r2SCAN gives RbHI2 (I4/mcm) a V/N of 38.2 Å³ per atom.
CHGNet 0.3.0+D3(BJ) (machine-learned potential) predicts that ZrSe2 (R-3m) (P = 2 GPa) has a V/N of 23.6 Å³ per atom.
Experiment gives LiO2 (Fm-3m) a volume of 8.59 Å³/atom (diffraction). WC predicts that LiO2 (P21/c) (remark: doubtful: it relaxed to a cell whose proportions differ from the given one's by over 8%) has a V/N of 9.6 Å³ per atom.
PBEsol gives YAlF6 (Fm-3m) a V/N of 15.7 Å³ per atom.
r2SCAN predicts that MgAg2SnS4 (I-4) has a V/N of 23.9 Å³ per atom.
AM05 gives CaSe (R3m) a V/N of 25.9 Å³ per atom.
vdW-DF-cx predicts that VNi3Se4 (P-43m) has a V/N of 19.0 Å³ per atom.
Experimentally, Zr (P63/mmc) has a volume of 23.28 Å³/atom (diffraction). PBEsol gives alpha-Zr a V/N of 22.5 Å³ per atom.